Calculated properties

[PBEsol] cubic perovskite BaRuO3 (Pm-3m): net magnetic moment μ = 0.22 μ_B/atom; vs experimental value: saturation moment per atom = 0.16 μB (3C cubic perovskite)
[PBE] LuVHg (Fmm2): net magnetic moment μ = 0.00 μ_B/atom
[PBE] monoclinic W4S7Se (Cm) (remark: doubtful): conduction-band effective mass = 0.49 m_0
[PBEsol] rhombohedral SnMgSe2 (R-3m): mass per unit volume = 5.290 g/cm^3, average distance from each atom to its closest neighbor = 2.821 Å, a = 4.048 Å, lattice constant c = 19.97 Å, average of the 6 shortest interatomic distances from the Mg site = 2.768 Å
[WC] NbS2, sheet (remark: without LO-TO splitting): highest Γ-point phonon frequency = 384 cm^-1
[rev-vdW-DF2] trigonal SnMoSSe3 (P3m1) (remark: doubtful: it includes the strain energy of another functional's geometry): formation enthalpy = -0.28 eV atom⁻¹
[PBEsol] B4 magnesium oxide, +0.8% uniaxial strain along [11-20]: a = 3.307 Å, lattice constant c = 4.975 Å, mass per unit volume = 2.829 g/cm^3, average distance from each atom to its closest neighbor = 1.975 Å, minimum first-shell distance around O = 1.975 Å, first-shell O bond distance (max.) = 1.995 Å; vs experimental value: unstrained MgO (Fm-3m): density = 3.58 g/cm³ (Irtran 5)
[PBE] Ti4ZnPbC2 (P-6m2), -3% uniaxial strain along [11-20]: average strain perpendicular to the loading direction = 0.649 %
[PBEsol] cubic LaAlO3 (Pm-3m), -1% uniaxial strain along [110] (remark: doubtful): hole eff. mass (directional harmonic avg.) = 0.885 m_0
[PBE] Pt5CdAs (P4/mmm), on the lattice of Pt5InAs: computed E_gap = 0.00 eV
[SevenNet-0 (machine-learned potential)] K2Sn2Si2O7 (P-3m1): Hill shear modulus = 24.56 GPa, Hill-averaged Young's modulus = 62.04 GPa, ν_VRH = 0.263, polycrystalline longitudinal sound velocity = 4.523 km/s, vt (polycrystal) = 2.564 km/s, elastic Debye temperature θD = 333.1 K
[PBEsol] rhombohedral ScBi2FeO6 (R3): computed E_gap = 0.93 eV
[rev-vdW-DF2] Ga3Al3N4P2 (Cm), -1.2% biaxial strain in the (001) plane: DOS near EF (about ±0.4 eV) = 0.037 states/eV per atom
[PBE+D3(BJ)] hexagonal TaMoS2Se2 (P-6m2), -1.2% biaxial strain in the (0001) plane: atomic volume = 18.8 Å³ per atom
[PW91] high cristobalite (silica): computed E_gap = 5.76 eV; vs experimental value: SiO2 (quartz, P3121): band gap = 9.0 eV (approximate)
[PBEsol] GaAlNP (P3m1): Hill shear modulus = 48.43 GPa, Hill-averaged Young's modulus = 126.6 GPa, C11 = 159.1 GPa, C12 = 84.03 GPa, C13 = 64.18 GPa, C33 = 254.8 GPa